Computed values

With PBE, we obtain for a sheet of CuBrCl a computed electronic band gap of 0.0 eV.
With r2SCAN, we obtain for diopside (MgCaSi2O6) [C2/c] (ε_biax = -2% in the (001) plane) a longest O bond length in the first coordination shell of 1.690 Å and a strain component in the direction normal to (001) of 0.895 %.
Calculations on ordered Hf0.25Zr0.75O2 [Pmm2] (-2.4% strain applied along the [010] axis) with RPBE yield an average electron effective mass of 0.85 mₑ.
With r2SCAN+D3(BJ), we obtain for B4N3P [P-6m2] an a of 2.714 Å, a c of 13.43 Å, a ρ of 2.253 g/cm³ and an average nearest-neighbor distance of 1.567 Å.
With PBE, we obtain for ordered W0.5Mo0.5N [C2/c] (remark: doubtful: the cells may differ in a second way, such as a distortion that only some of them made, so their differences needn't come from the stated change) a D(E) averaged from about 0.4 eV below to about 0.4 eV above EF of 0.453 states/eV per atom and an energy per atom referenced to the Cm atomic arrangement of 11.07 meV/atom.
With PBE, we obtain for Bi6V2Ca5 [Pbam] a maximum local spin moment of 1.940 μ_B.
With PET-MAD-S 1.6 (machine-learned potential), we obtain for CaLi4B2O6 [Pnnm] (ε_biax = +1.5% in the (100) plane) an energy relative to the unstrained structure of 1.837 meV/atom and an average of the two in-plane principal stresses (tension taken as positive) of 1.960 GPa.
With r2SCAN, we obtain for ordered In0.25Ga0.75As [P3m1] a mean atomic volume of 24 Å3/atom.
Calculations on VPtSi [F-43m] (on the lattice of VRuSi) with PET-OMat-S (machine-learned potential) (remark: without LO-TO splitting) yield a highest Γ-point phonon frequency of 314 cm-1.
Calculations on CoRuAl [F-43m] with PBEsol yield a ΔEf of 0.3 eV atom⁻¹.
With PBE+D3(BJ), we obtain for Sb2Te3 [R-3m] (under 1.5 GPa) a mean atomic volume of 30 Å3/atom. Experiment gives Sb2Te3 (R-3m) at ambient pressure a volume of 31.24 Å³/atom (diffraction).
With PBE, we obtain for FeZrBa2O6 [Fm-3m] (remark: doubtful) an a of 8.095 Å and an average nearest-neighbor distance of 2.140 Å.
With HSE06@PBE, we obtain for ordered Sn0.5Si0.5O2 [P63] a computed electronic band gap of 4.9 eV.
With r2SCAN, we obtain for SnPbSr2O6 [Fm-3m] a computed electronic band gap of 0.5 eV.
Calculations on 3C-SiC [F-43m] (ε_biax = +1.5% in the (110) plane) with PBEsol+D3(BJ) yield an energy relative to the unstrained structure of 7.801 meV/atom and an average of the two in-plane principal stresses (tension taken as positive) of 8.281 GPa.
With LDA, we obtain for V3Ga3N8 [P-6] a D(E) averaged from about 0.4 eV below to about 0.4 eV above EF of 0.154 states/eV per atom.
Calculations on cubic BaF2 with PBE (remark: doubtful; without LO-TO splitting) yield a highest Γ-point phonon frequency of 243 cm-1. In experiments on it, the highest zone-centre phonon is 240.9 cm⁻¹ (fluorite, single crystal, 300 K, Raman spectroscopy).
Calculations on CuAu-ordered Ga2AsP [P-4m2] with PBE yield a mean atomic volume of 23 Å3/atom.
With LDA, we obtain for GaSbBN3 [P3m1] (remark: doubtful) a D(E) averaged from about 0.4 eV below to about 0.4 eV above EF of 0.295 states/eV per atom.
With PBE, we obtain for AlInO3 [P63/mmc] an a of 3.286 Å, a c of 12.02 Å, a ρ of 5.609 g/cm³, an average nearest-neighbor distance of 1.958 Å, a minimum first-shell distance around Al of 1.897 Å and a longest Al bond length in the first coordination shell of 1.900 Å.
With PET-MAD-S 1.6+D3(BJ) (machine-learned potential), we obtain for zinc-blende CdTe [F-43m] a mean atomic volume of 34 Å3/atom. Experimentally, CdTe (F-43m) has a volume of 34.01 Å³/atom (diffraction).
Calculations on Al2CuIr [Cmme] (ε_biax = +2.4% in the (010) plane) with PET-OMAD-S (machine-learned potential) yield an energy relative to the unstrained structure of 15.87 meV/atom and an average of the two in-plane principal stresses (tension taken as positive) of 7.763 GPa.
Calculations on MoCrO6 [Amm2] (+1.5% biaxial strain in the (001) plane, other dimensions held) with LAK yield a computed electronic band gap of 1.7 eV.
Calculations on SnMgN2 [P3m1] (under 12 GPa) with HSE06 yield a computed Eg^dir of 1.109 eV. When SnMgN2 (alloy, Fm-3m) at ambient pressure is measured, the band gap is 2.3 eV.